Compound & Symmetry & Case & Method & Remark & Result & experiment \\
\hline
PdTeSe (010) & P2_1/m, No. 11 & t_film = 11.7 Å & PBEsol & - & specific surface energy 0.80 J/m^2 & - \\
ordered Cs0.2Rb0.8Br & I4/mmm, No. 139 & - & HSE06 & - & electron band mass 0.39 mₑ & - \\
B2 ruthenium aluminide & Pm-3m, No. 221 & substitutional Re impurity at the Al site, 1/16 substitution & PBEsol & - & substitutional energy 0.93 eV & - \\
CsLiTeBr4Cl2 & C2, No. 5 & - & PBEsol & doubtful & hole conductivity effective mass (directional harmonic mean) 5.490 mₑ & - \\
Ba2CoN2 (001) & I4/mmm, No. 139 & t_film = 6.3 Å & r2SCAN & - & maximum local spin moment 2.144 μB & - \\
KHgSe & - & (001) thin film, thickness t ≈ 7 Å (ordered-cell indices), Rb substitution at the outermost K sites & HSE06@PBE & - & calculated bandgap 1.53 eV & - \\
NbV4Pt5 & P4/mmm, No. 123 & - & r2SCAN & - & near-Fermi-level density of states (DOS, window half-width ≈ 0.2 eV) 0.624 states/eV per atom & - \\
Y4Rh3Au & P4/mmm & neutral Y vacancy (14-fold site), 32-atom cell & r2SCAN & - & near-Fermi-level density of states (DOS, window half-width ≈ 0.4 eV) 0.532 states/eV per atom & - \\
manganese (Mn) & Cmcm, No. 63 & - & r2SCAN & - & near-Fermi-level density of states (DOS, window half-width ≈ 0.2 eV) 1.155 states/eV per atom & - \\
lanthanum oxybromide (LaOBr) & P4/nmm, No. 129 & - & HSEsol & - & calculated lowest direct bandgap 5.220 eV & optical gap = 5.35 eV (powder, diffuse reflectance edge) \\
YRh2Zn2 & P4/mbm & (100) surface, 7.2 Å film & PBEsol & - & work function 4.37 eV & - \\
V4Cr3Ru & Pmmm & neutral O interstitial, 32-atom cell & r2SCAN & - & near-Fermi-level density of states (DOS, window half-width ≈ 0.4 eV) 0.628 states/eV per atom & - \\